Relaxed structures from a DFT study of GaSb (F-43m) with S on 3.12% of the Sb sites (5.5×10²⁰ cm⁻³); periodic array of neutral dopants, at the undoped r2SCAN+rVV10 lattice

They can include metastable forms, forms that only their symmetry keeps from distorting, and reference structures, such as a clean host or a free molecule. Many lattices were held, and may come from another functional.

A doped cell (32 Ga, 1 S and 31 Sb atoms), relaxed in r2SCAN on the undoped crystal's lattice:
64
Lattice="12.2093 0 0 0 12.2093 0 0 0 12.2093" pbc="T T T"
Ga 6.115 0.001 0.004
Ga 9.173 3.037 0
Ga 3.058 3.056 0.003
Ga -0.001 6.096 0.004
Ga 6.092 6.117 0.001
Ga 9.154 9.153 0.004
Sb 1.544 1.497 1.501
Sb 7.637 1.525 1.528
Sb 4.58 4.581 1.528
Sb 10.685 4.572 1.528
Sb 7.63 7.629 1.527
Sb 1.514 7.658 1.499
Sb 4.554 10.695 1.499
Sb 10.714 10.668 1.501
Ga 0.001 3.036 3.041
Ga 3.053 6.119 3.039
Ga 6.093 9.155 3.039
Ga 9.173 12.208 3.041
Ga 3.058 0 3.06
Ga 6.108 3.053 3.054
Ga 9.158 6.102 3.054
Ga 0 9.152 3.061
Sb 4.582 1.525 4.583
Sb 10.687 1.522 4.579
Sb 1.528 4.577 4.579
Sb 7.635 4.576 4.58
Sb 4.582 7.628 4.576
Sb 10.685 7.628 4.584
Sb 1.529 10.681 4.58
Sb 7.633 10.681 4.58
Ga 0.003 -0.001 6.103
Ga 6.095 0 6.119
Ga 3.054 3.037 6.119
Ga 9.16 3.05 6.106
Ga 0.002 6.116 6.12
Ga 6.109 6.101 6.104
Ga 3.057 9.152 6.099
Ga 9.173 9.156 6.12
Sb 7.633 1.523 7.633
Sb 4.582 4.572 7.631
Sb 10.687 4.579 7.633
Sb 7.637 7.628 7.632
Sb 1.518 1.495 7.662
Sb 1.544 7.655 7.659
Sb 4.555 10.667 7.659
Sb 10.715 10.693 7.661
Ga 9.156 -0.001 9.159
Ga 6.096 3.037 9.157
Ga 0.002 3.055 9.157
Ga 3.058 6.095 9.156
Ga 9.173 6.115 9.158
Ga 0.073 9.22 9.227
Ga 6.114 9.153 9.156
Ga 2.99 12.137 9.228
Sb 4.555 1.497 10.698
Sb 10.716 1.495 10.673
Sb 1.529 4.577 10.685
Sb 7.633 4.577 10.685
Sb 4.553 7.657 10.67
Sb 10.713 7.656 10.699
S 1.53 10.68 10.685
Sb 7.634 10.681 10.685
Ga 2.988 9.224 12.142
Ga 0.074 12.137 12.145
